Computed values

crystal & space group & theory & remark & enthalpy of formation [eV per atom] & expt. \\
\hline
melilite-type Sr2CdGe2OS6 & - & DFT (r2SCAN) & - & -1.41 & - \\
TiCl4 & P21/c & r2SCAN+D3 & - & -1.86 & - \\
sulvanite Cu3VS4 & P-43m & DFT-PBEsol & - & -0.62 & - \\
Gd3Ga5O12 garnet & - & r2SCAN+D3 & - & -2.81 & - \\
Zn2SiO4-I & - & B3LYP & - & -2.29 & formation enthalpy -1636.7 kJ/mol (298 K) \\
B2 ErAu & - & LAK & - & -0.84 & - \\
A15 Nb3Pb & Pm-3n & HSE06, corrected for spin-orbit coupling & - & -0.01 & formation enthalpy -41.6 kJ/mol, or -0.1078 eV/atom (high-temperature direct synthesis calorimetry) \\
monoclinic HfO2 & P21/c & RPBE & - & -3.27 & formation enthalpy -3.956 eV/atom (monoclinic) \\
zircon-type YCrO4 & - & PBE+D3 & D3 may have made this false & -2.69 & - \\
B3 AlAs & - & MACE-MPA-0 (a learned potential that was trained on PBE), at its own relaxed structure and not DFT's & - & -0.49 & formation enthalpy -29 kcal/mol, or -0.629 eV/atom \\
NaBa4Sb3O12 & Im-3m & r2SCAN+rVV10 & - & -2.45 & - \\
B2 ScAg & Pm-3m & DFT-PBEsol & - & -0.31 & formation enthalpy -52.5 kJ/mol \\
Heusler Ni2TiGa & - & RPBE & - & -0.52 & formation enthalpy -170 kJ/mol (298 K, direct reaction calorimetry) \\
hexagonal Pd2Ge & P-62m & DFT (r2SCAN) & - & -0.52 & - \\
Os2Si3 & Pbcn & r2SCANh & - & -0.52 & formation enthalpy -49.5 kcal/mol (298 K) \\
SrZrO3 & Pnma & rev-vdW-DF2 & - & -3.51 & formation enthalpy -1767.3 kJ/mol (298 K) \\
CrB-type ZrPt & - & revTPSS & - & -1.04 & formation enthalpy -190 kJ/mol \\
double perovskite Sr2YTaO6 & - & revPBE+D3 & - & -3.19 & - \\
rock-salt BaO & Fm-3m & rev-vdW-DF2 & - & -2.73 & formation enthalpy -133.4 kcal/mol, or -2.892 eV/atom (heat of oxidation per mole of metal) \\
KF & Fm-3m & BLYP & - & -2.83 & formation enthalpy -567.3 kJ/mol (298 K) \\
grossite (CaAl4O7) & - & vdW-DF3-opt2 & - & -3.25 & formation enthalpy -4026 kJ/mol, or -3.477 eV/atom (298 K, Barin's thermochemical tables) \\
pyrite-type SiAs2 & Pa-3 & RPBE & - & 0.12 & SiAs2 (Pbam): formation enthalpy -11.1 kJ/mol (298 K, direct synthesis drop calorimetry) \\
Bi2Ge3O9 & P63/m & PBE+D3 & - & -1.54 & - \\
ZnAs2 & P21/c & HSE06+D3 & - & -0.15 & formation enthalpy -73.61 kJ/mol (emf of a molten-salt cell) \\